Computed values

When triclinic Ti-Fe-Co-In compound Ti8FeCo3In4 in P1 (at 12 GPa) is calculated with TM, the N(E) within ~0.4 eV of E_F is 0.868 states/eV per atom. We ran r2SCAN meta-GGA on trigonal Fe-Co compound Fe2Co in P-3m1 (-1.2% biaxial strain in the (0001) plane) and found that its avg. in-plane stress (+ = tension) is -5.299 GPa. When Ba2Pt6Si in C2/m is calculated with PET-OMat-S (machine-learned potential), the volume is 20.3 Å³ per atom. We ran HSE06 hybrid DFT on trigonal cesium cadmium cobalt hydride CsCdCoH6 in P312 (at 3 GPa) and found that its calculated band gap is 3.44 eV. When chalcopyrite silver gallium selenide in I-42d is calculated with DFT-LDA, the volume is 23.6 Å³ per atom. In the lab, it shows a volume of 24.42 Å³/atom (diffraction). When chalcopyrite copper gallium sulfide in I-42d (+0.75% uniaxial strain along [100]) is calculated with r2SCAN meta-GGA, the directionally averaged hole effective mass (harmonic mean) is 0.464 m_0, the strain energy is 0.189 meV atom⁻¹ and the applied uniaxial stress (σ > 0 for tension) is 0.509 GPa. Measurements on unstrained CuGaS2 (chalcopyrite, I-42d) find a hole mass of 0.69 m_e. When GeBi2Se4 in R-3m is calculated with DFT (PBEsol), the a-axis length is 3.859 Å, the c lattice constant is 40.10 Å, the density is 7.769 g/cm^3, the average nearest-neighbour interatomic distance is 2.782 Å, the shortest Se–neighbor distance in the first coordination shell is 2.674 Å and the first-shell Se bond distance (max.) is 3.001 Å. We ran HSE06 hybrid DFT on FeCoSi in Pnma and found that its N(E) within ~0.4 eV of E_F is 0.320 states/eV per atom, its spin polarization near the Fermi level is -37.16 % and its largest single-site spin moment (m_max) is 2.847 μ_B. When hexagonal Pd-In-Sn compound Pd3InSn2 in P6/mmm (P6/mmm order with 30% unlike pairs) is calculated with DFT (PBEsol), the formation energy per atom is -0.50 eV atom⁻¹. When trigonal indium selenide bromide (InSeBr) in P3m1 is calculated with HSE06+D3, the volume is 28.9 Å³ per atom. When CaBi2GeO6 in R3 is calculated with QSGW, the calculated lowest direct bandgap is 5.087 eV and the median optical excitation energy is 8.297 eV. When Mg4InSe5 in I4/mmm is calculated with BLYP, the N(E) within ~0.2 eV of E_F is 0.060 states/eV per atom.